{"compound": "WS2", "system": "sheet", "method": "PBEsol0", "calculated bandgap energy [eV]": 3.0}
{"compound": "CsRbSnCl6", "space_group": "F-43m", "system": "(1,1) superlattice", "method": "GW (G0W0@PBE)", "calculated bandgap energy [eV]": 5.1}
{"compound": "ordered Sn0.5Ge0.25Si0.25O2", "space_group": "Pm", "method": "revPBE", "calculated bandgap energy [eV]": 1.6}
{"compound": "Al2B2N2AsP", "space_group": "P3m1", "system": "1 + 1 superlattice", "method": "PBE0@PBE", "calculated bandgap energy [eV]": 1.8}
{"compound": "EuGe2", "space_group": "P6/mmm", "method": "PW91", "calculated bandgap energy [eV]": 0.0}
{"compound": "InSe", "system": "2D sheet, bilayer, 180° twist, Se on top of Se", "method": "DFT (r2SCAN)", "calculated bandgap energy [eV]": 1.6}
{"compound": "ordered Zr0.5Ti0.5O2", "space_group": "P21212", "method": "hybrid DFT (HSE06)", "calculated bandgap energy [eV]": 4.4, "experiment": "Zr0.5Ti0.5O2 (alloy, Pbcn): band gap = 3.65 eV (diffuse reflectance at room temperature)"}
{"compound": "MoSe2", "system": "sheet, two layers, turned 180°, Se over a hollow", "method": "HSE06@PBE", "calculated bandgap energy [eV]": 1.7}
{"compound": "ordered AlSb0.5As0.5", "space_group": "Pmc21", "system": "(1,1) superlattice", "method": "DFT (r2SCAN)", "calculated bandgap energy [eV]": 1.3}
{"compound": "rutile (TiO2)", "method": "GW (G0W0@LDA)", "calculated bandgap energy [eV]": 3.2, "experiment": "band gap = 3.1 eV (rutile, nominal reported gap)"}
{"compound": "VTeSe", "system": "2D sheet", "method": "DFT (LDA)", "calculated bandgap energy [eV]": 0.0}
{"compound": "ordered Cd0.5Zn0.5Se0.5S0.5", "space_group": "R3m", "method": "DFT (LDA)", "calculated bandgap energy [eV]": 0.5, "experiment": "Cd0.5Zn0.5Se0.5S0.5 (wurtzite, P63mc): band gap = 2.45 eV (film, 300 K, optical transmission)"}